Simulation summary

We ran r2SCAN on Fe2CoRh (Fm-3m) and found that its shear modulus is 88 GPa and its Young's modulus is 231 GPa.

When CdGa2SnP4 (I-42m) (temperature: 300) is calculated with r2SCAN+rVV10, the lattice thermal conductivity in its best direction at 300 K by the Boltzmann equation in r2SCAN is 27.97 W/(m K), the mean lattice thermal conductivity with one isotope of each element at 300 K by the Boltzmann equation in r2SCAN is 29.64 W/(m K), the share of the heat-carrying phonons' scattering that is by four-phonon collisions at 300 K by the Boltzmann equation in r2SCAN is 15.5 %, the free path beyond which half of the heat is carried at 300 K by the Boltzmann equation in r2SCAN is 351.6 nm, the lattice thermal conductivity along a at 300 K by the Boltzmann equation in r2SCAN is 27.97 W/(m K) and the lattice thermal conductivity along b at 300 K by the Boltzmann equation in r2SCAN is 27.97 W/(m K).

When Sr₂Hf₃O₈ (C2/m) is calculated with r2SCAN0, the net moment is 0.00 μB per atom.

We ran G0W0@r2SCAN on ZrPd₂ (I4/mmm) and found that its lifetime of electrons at 2 eV by G0W0 is 8.8 fs, its inelastic mean free path of electrons at 2 eV by G0W0 is 2.9 nm, its inelastic mean free path of electrons at 5 eV by G0W0 is 0.9 nm, its lifetime of holes at 2 eV by G0W0 is 7.0 fs and its inelastic mean free path of holes at 2 eV by G0W0 is 1.8 nm.

We ran r2SCAN+U on Mo2O3 (Ia-3) and found that its bulk modulus is 186 GPa.

When TlAg₂Ga₃Al₄Se₁₂ (P2₁) is calculated with r2SCAN, the volume is 26.1 Å³ per atom.

We ran r2SCAN on In₂GaO₄ (Fd3̄m) and found that its energy of formation is -1.64 eV per atom.

When the (1-11) surface of YBi5Ti3MoO18 (P1) is calculated with r2SCAN, the surface energy is 0.84 J/m².

When the (110) facet of MgNi₂Sn (Fm3̄m) (no spin) is calculated with r2SCAN, the surface energy is 1.13 J/m².

When the (101̄1) facet of Pb₄Bi₃ (P6₃/m) is calculated with r2SCAN+rVV10, the surface energy is 0.49 J/m².

We ran r2SCAN on Ti₃Nb₂B₂ (Cmmm) and found that its energy of formation is -0.43 eV per atom.

In the lab, AgInSe2 (I-42d) shows a band gap of 1.18 eV. We ran DD-RSH-CAM with spin-orbit coupling on chalcopyrite AgInSe₂ (I4̄2d) and found that its theoretical band gap is 1.23 eV.

We ran r2SCAN+rVV10 on Pd9In7Se4 (R-3m) and found that its net moment is 0.00 μB per atom.

As measured, CrB2 (P6/mmm) has a work function of 3.36 eV (thermionic constant term, thermionic emission). When the (011̄5) facet of CrB₂ (R3̄m) (no spin) is calculated with PBEsol, the work function is 4.76 eV.

When the (011̄2) facet of AgTe₃ (R3̄m) is calculated with r2SCAN+rVV10, the surface energy is 0.31 J/m².

We ran AMSET without the carriers' screening of phonons (r2SCAN's bands fitted to HSE06's, with spin-orbit coupling) on Li6BaBi2Te (R3m) (temperature: 600, bands: hse06, carriers: electrons, doping: 19) and found that its Seebeck coefficient with 10¹⁹ electrons per cm³ at 600 K by AMSET is -364 μV/K, its peak power factor with electrons at 600 K by AMSET is 13.5 μW/(cm K²), its peak power factor with electrons at 600 K by AMSET along the best axis is 19.8 μW/(cm K²), its ratio of the best axis's peak power factor with electrons at 600 K by AMSET to the worst axis's at that doping is 13.2 and its peak figure of merit with electrons at 600 K for an assumed lattice is 0.52.

Measurements on SrCd2Sb2 (P-3m1) find a thermal conductivity of 2 W/(m K) (polycrystal, 300 K, less the electrons' part). When SrCd₂Sb₂ (P3̄m1) (temperature: 300) is calculated with r2SCAN+rVV10, the lattice thermal conductivity along c at 300 K by the Boltzmann equation in r2SCAN is 1.95 W/(m K).

When NaGaBiSb3 (Pnma) is calculated with r2SCAN+rVV10, the energy of formation is -0.21 eV per atom.

When Rb₂Ni₂Cr₃O₁₂ (P2₁3) is calculated with r2SCAN+U (remark: the magnetic order is undecided), the largest atomic moment is 1.69 μB, the magnetisation is 0.00 T and the lead of parallel spins over the best other order is -1 meV per magnetic atom.

We ran rev-vdW-DF2 on (SOF3)(BF4) (P3m1) and found that its net moment is 0.00 μB per atom.

When Sc₃Ir (Cmcm) is calculated with r2SCAN, the spin polarisation of the current, negative for the minority spin is 0.00 %, the lowest plasma frequency of any direction is 1.72 eV, the highest plasma frequency of any direction is 3.31 eV, the resistivity times mean free path is 19.0 10⁻¹⁶ Ω m², the resistivity times mean free path, along the best axis is 11.7 10⁻¹⁶ Ω m² and the resistivity times mean free path, along the worst axis is 41.1 10⁻¹⁶ Ω m².

We ran Boltzmann equation in r2SCAN, with Pt's mass set to 106.4 on Pt3SeS2 (P42/mmc) (temperature: 300, mass of: Pt, mass: 106.4) and found that its share of the lattice thermal conductivity that is tunnelling between modes at 300 K by the Boltzmann equation in r2SCAN, with one element's mass changed is 0.31 %, its share of the heat-carrying phonons' scattering that is by four-phonon collisions at 300 K by the Boltzmann equation in r2SCAN, with one element's mass changed is 6.4 %, its free path beyond which half of the heat is carried at 300 K by the Boltzmann equation in r2SCAN, with one element's mass changed is 147.7 nm, its lattice thermal conductivity along a at 300 K by the Boltzmann equation in r2SCAN, with one element's mass changed is 53.21 W/(m K), its lattice thermal conductivity along b at 300 K by the Boltzmann equation in r2SCAN, with one element's mass changed is 53.21 W/(m K) and its lattice thermal conductivity along c at 300 K by the Boltzmann equation in r2SCAN, with one element's mass changed is 32.94 W/(m K).

As measured, MoO3 (orthorhombic, Pnma) has a formation enthalpy of -745.17 kJ/mol (298.15 K, combustion calorimetry). When MoO₃ (R3m) is calculated with r2SCAN+rVV10, the energy of formation is -2.06 eV per atom.

When LiGeBS₄ (I4̄) is calculated with r2SCAN, the volume is 19.1 Å³ per atom.

We ran r2SCAN on SmS₂ (C2/m) and found that its bulk modulus is 74 GPa.

When CrV(BO₃)₂ (R3̄) is calculated with r2SCAN+U, the volume is 8.8 Å³ per atom.

When Nb₂N (Pbcn) (spin-orbit: if heavy) is calculated with r2SCAN, the phonon-limited resistivity at 300 K along the best direction in r2SCAN, with any correction for spin-orbit coupling is 23.47 μΩ cm, the ratio of the highest to the lowest resistivity by direction in r2SCAN, with any correction for spin-orbit coupling is 2.09, the phonon-limited resistivity at 77 K by Ziman's formula in r2SCAN, with any correction for spin-orbit coupling is 4.19 μΩ cm, the rise of the phonon-limited resistivity with temperature at 300 K in r2SCAN, with any correction for spin-orbit coupling is 0.396 % per K, the Drude lifetime of the electrons at 300 K in r2SCAN, with any correction for spin-orbit coupling is 9.2 fs and the plasma energy in r2SCAN, with any correction for spin-orbit coupling is 3.86 eV.

We ran r2SCAN+rVV10 on the (031) facet of CH₂BN (Pmm2) (remark: may be polar) and found that its surface energy is 1.67 J/m².

We ran Pollmann-Büttner model on r2SCAN+rVV10, with the ions' screening on KMgHF₂ (Pmma) and found that its binding energy of the direct exciton with the ions' screening is 0.5499 eV and its radius of the direct exciton with the ions' screening is 3.3 Å.

We ran r2SCAN on Mg₁₀N (R3̄m) and found that its volume is 20.5 Å³ per atom.

We ran r2SCAN+rVV10 on the (011) facet of (B₂P₃H₁₂)(BF₄) (P1) and found that its surface energy is 0.14 J/m².

When Be2Si2As3P (Pmm2) (temperature: 300) is calculated with Boltzmann equation in PET-MAD, on a structure that the potential relaxed and DFT didn't, the share of the lattice thermal conductivity that is tunnelling between modes at 300 K by the Boltzmann equation in a learned potential is 0.06 %, the share of the heat-carrying phonons' scattering that is by four-phonon collisions at 300 K by the Boltzmann equation in a learned potential is 7.5 %, the free path beyond which half of the heat is carried at 300 K by the Boltzmann equation in a learned potential is 386.9 nm, the lattice thermal conductivity along a at 300 K by the Boltzmann equation in a learned potential is 118.95 W/(m K), the lattice thermal conductivity along b at 300 K by the Boltzmann equation in a learned potential is 117.10 W/(m K) and the lattice thermal conductivity along c at 300 K by the Boltzmann equation in a learned potential is 68.31 W/(m K).